Simulation summary

According to EAM (force field), Pt3Co5Pd2 in P3m1 has an elastic constant C44 of 55.03 GPa, a Poisson's ratio (Hill average) of 0.374, a longitudinal speed of sound in a polycrystal of 4.652 km/s, a transverse speed of sound in a polycrystal of 2.089 km/s and an elastic Debye temperature of 298.4 K. At the PBEsol level, CsTaBr6 in R-3 shows an energy of formation of -1.33 eV/atom. According to r²SCAN+rVV10, CrPd2O6 in C2/m (antiferromagnetic order between adjacent (110) planes) has a volume of 11.1 Å³/atom. At the MACE-MPA-0 (machine-learned potential) level, TaNb2Ni2Al7 in Cm (biaxial ε∥ = +2%, (100) plane) shows an energy relative to the unstrained cell of 10.85 meV/atom and a mean in-plane stress, positive in tension of 5.496 GPa. At the PBEsol level, Ag2CdGeS3Se in Cm shows an energy of formation of -0.32 eV/atom. According to DD-RSH-CAM, Na2MgBr2Cl2 in I4/mmm has a calculated band gap of 6.95 eV. According to r2SCAN, Pt5GaAs in P4/mmm ([100]–[001] shear strain: +4.5%) has a density of states within about 0.2 eV of the Fermi level of 0.171 states/eV per atom, an energy relative to the unstrained cell of 7.582 meV/atom and a shear stress of 3.393 GPa. At the HSE06 level, ZrAu3 in Pmmn (biaxial ε∥ = -1.5%, (010) plane) shows a calculated band gap of 0.00 eV. According to r2SCAN, ZrCu3S4 in P-43m (biaxial ε∥ = -1.5%, (001) plane) has a density of 4.095 g/cm³, a mean distance to the nearest neighbour of 2.388 Å, a shortest distance from Cu to its first shell of neighbours of 2.386 Å, a longest distance from Cu to its first shell of neighbours of 2.388 Å and a strain normal to the (001) plane of 0.470 %. At the PET-OMat-S (machine-learned potential) level, Mg6MnAs2 in P-62m shows an energy of formation of -0.16 eV/atom. At the LDA level, HgPbTe2 in P63mc shows a mean electron mass of 0.11 m_e. According to PET-OMat-S (machine-learned potential), HfZnGa in P63/mmc has an energy of formation of -0.37 eV/atom. According to r2SCAN, TiBi2RuO6 in R3 has an energy of formation of -1.70 eV/atom. According to HSE06, Mg4Pd3Zn in R-3m has a bulk modulus of 84 GPa. At the HSE06 level, ordered Ba3Si0.5Ge0.5O in P4/mmm shows an elastic constant C44 of 27.59 GPa, a Poisson's ratio (Hill average) of 0.222, a longitudinal speed of sound in a polycrystal of 3.938 km/s, a transverse speed of sound in a polycrystal of 2.354 km/s and an elastic Debye temperature of 247.2 K. At the r2SCAN level, Ta4Pd in I4/m (at p = 7.5 GPa) shows a volume of 16.8 Å³/atom. At the PBEsol level, MgGa2SnN4 in Pmm2 shows an onset of strong absorption (10 per μm) of 2.614 eV, a reflectance at 589 nm of 21.57 %, a refractive index at 589 nm of 2.687, an extinction coefficient at 589 nm of 0.333, a refractive index at 193 nm of 2.359 and an extinction coefficient at 193 nm of 1.532. At the PBEsol level, KLiWO4 in I-4 shows a bulk modulus of 26 GPa. At the r2SCAN level, SrAl2P2 in P63/mmc shows an elastic constant C13 of 33.80 GPa, an elastic constant C33 of 139.6 GPa, an elastic constant C44 of 46.24 GPa, a Poisson's ratio (Hill average) of 0.212, a longitudinal speed of sound in a polycrystal of 6.756 km/s and a transverse speed of sound in a polycrystal of 4.083 km/s. At the r2SCAN level, Cs2AuBi in Cmcm shows a shear modulus (Hill average) of 4.12 GPa, a Young's modulus (Hill average) of 11.14 GPa, a Poisson's ratio (Hill average) of 0.354, a longitudinal speed of sound in a polycrystal of 1.706 km/s and a transverse speed of sound in a polycrystal of 0.812 km/s. At the PBEsol level, Zr2Ag in Cmmm shows a density of 8.024 g/cm³, a mean distance to the nearest neighbour of 2.975 Å, a lattice constant a of 4.258 Å, a lattice constant b of 13.14 Å, a lattice constant c of 4.297 Å and a mean distance from the Zr site to its 12 nearest neighbours of 3.057 Å. At the PBEsol+DMFT level, YCr2Si2 in I4/mmm (biaxial ε∥ = +1%, (001) plane) shows a largest lasting moment of a d shell in the paramagnet of 1.532 μB, a largest instantaneous moment of a d shell of 2.495 μB and a mass enhancement of the quasiparticles of 2.979. According to BEEF-vdW, strontium orthostannate (Sr2SnO4) in P42/ncm (+1% strain applied along the [001] axis) has a calculated smallest direct gap of 2.619 eV. Measurements on unstrained Sr2SnO4 (Cmce) find an optical gap of 4.6 eV (roughly, at an unstated temperature, by optical absorption). According to PBEsol, Ge2Te5 in C2/m has a volume of 29.6 Å³/atom.